Computed values

Within SCAN, CeOs₄P₁₂ (cerium osmium phosphide) in Im-3, no. 204 is found to have an elastic modulus C33 of 380 GPa, an elastic modulus C44 of 134 GPa and an elastic modulus C66 of 134 GPa.
Experiment gives LaIr2 (Fd-3m) a volume of 18.92 Å³/atom (diffraction). cubic Laves phase LaIr₂ was studied in revTPSS, where its cell volume per atom equals 18.6 Å^3/atom.